First-principles data

## LiScO2 (lithium scandate) [#92]
MACE-MPA-0 (machine-learned potential) results
elastic constant C44: 21.55 GPa
Poisson's ratio (Hill average): 0.352

## B2NP [#187]
rev-vdW-DF2 results
elastic constant C44: 8.94 GPa
Poisson's ratio (Hill average): 0.293

## Au (gold) [#139]
revPBE results
remark: doubtful: it relaxed to a cell whose proportions differ from the given one's by over 8%
elastic constant C44: 54.46 GPa

## B2S6ScY [#148]
PET-OMat-S+D3(BJ) (machine-learned potential) results
elastic constant C44: 30.25 GPa
Poisson's ratio (Hill average): 0.333
longitudinal speed of sound in a polycrystal: 6.234 km/s
transverse speed of sound in a polycrystal: 3.120 km/s
elastic Debye temperature: 383.3 K

## CdGe2O6Zn [#146]
MACE-MPA-0 (machine-learned potential) results
elastic constant C44: 18.54 GPa
Poisson's ratio (Hill average): 0.307
longitudinal speed of sound in a polycrystal: 4.960 km/s
transverse speed of sound in a polycrystal: 2.618 km/s
elastic Debye temperature: 390.2 K

## chalcopyrite CdSb2Sn
DFT (PBEsol) results
remark: doubtful
elastic constant C44: 22.50 GPa
Poisson's ratio (Hill average): 0.316
longitudinal speed of sound in a polycrystal: 3.417 km/s
transverse speed of sound in a polycrystal: 1.771 km/s
elastic Debye temperature: 181.7 K

## HgMoNSb [#156]
MACE-MPA-0 (machine-learned potential) results
elastic constant C44: 11.15 GPa
Poisson's ratio (Hill average): 0.343
longitudinal speed of sound in a polycrystal: 2.934 km/s
transverse speed of sound in a polycrystal: 1.436 km/s
elastic Debye temperature: 161.1 K

## Al2IrPt [#123]
MACE-MPA-0 (machine-learned potential) results
elastic constant C44: 77.07 GPa
Poisson's ratio (Hill average): 0.343
longitudinal speed of sound in a polycrystal: 5.247 km/s
transverse speed of sound in a polycrystal: 2.562 km/s
elastic Debye temperature: 353.6 K

## HfMg2O6Zr [#123]
SevenNet-l3i5 (machine-learned potential) results
elastic constant C44: 40.23 GPa
Poisson's ratio (Hill average): 0.320
longitudinal speed of sound in a polycrystal: 7.063 km/s
transverse speed of sound in a polycrystal: 3.632 km/s
elastic Debye temperature: 504.8 K

## Li2O6SbTa [#146]
CHGNet 0.3.0+D3(BJ) (machine-learned potential) results
elastic constant C44: 4.00 GPa
Poisson's ratio (Hill average): 0.390

## PdNi2 [P-3m1]
EAM (force field) results
elastic constant C44: 47.08 GPa
Poisson's ratio (Hill average): 0.336
longitudinal speed of sound in a polycrystal: 4.662 km/s
transverse speed of sound in a polycrystal: 2.319 km/s
elastic Debye temperature: 334.0 K

## Ge2N4Sn [#160]
PET-MAD-S 1.6 (machine-learned potential) results
elastic constant C44: 118.6 GPa

## fluorite titania
DFT (PBE) results
elastic constant C44: 28.65 GPa
Poisson's ratio (Hill average): 0.350
experiment: TiO2 (rutile, P42/mnm): Poisson's ratio 0.278

## ordered GeSe0.5Te0.5 [#166]
PET-OMat-S (machine-learned potential) results
elastic constant C44: 49.19 GPa
Poisson's ratio (Hill average): 0.245
longitudinal speed of sound in a polycrystal: 4.009 km/s
transverse speed of sound in a polycrystal: 2.329 km/s
elastic Debye temperature: 263.5 K

## wurtzite indium(III) arsenide [#186]
PET-MAD-S 1.6 (machine-learned potential) results
elastic constant C44: 22.57 GPa
Poisson's ratio (Hill average): 0.294
Vickers hardness (empirical estimate): 4.053 GPa
longitudinal speed of sound in a polycrystal: 4.076 km/s
transverse speed of sound in a polycrystal: 2.200 km/s
elastic Debye temperature: 239.6 K
experiment: InAs (F-43m): Poisson's ratio 0.282 (isotropic average of measured elastic constants), longitudinal speed of sound 4.28 km/s, transverse speed of sound 2.35 km/s; InAs (cubic, F-43m): Debye temperature 248 K (300 K); InAs (zinc blende, F-43m): microindentation hardness 330 kgf/mm², or 3.24 GPa (20 g load, PMT-3 microhardness tester)

## hexagonal diamond (carbon)
PET-MAD-S 1.6 (machine-learned potential) results
elastic constant C44: 438.5 GPa
Poisson's ratio (Hill average): 0.064
Vickers hardness (empirical estimate): 74.51 GPa
longitudinal speed of sound in a polycrystal: 17.32 km/s
transverse speed of sound in a polycrystal: 11.82 km/s
elastic Debye temperature: 2154 K
experiment: C (diamond): Debye temperature 2230 K (low temperature limit); C (diamond, Fd-3m): Poisson's ratio 0.07 (298 K), Knoop hardness 7000 kgf/mm² (298 K), longitudinal speed of sound 18500 m/s, transverse speed of sound 12300 m/s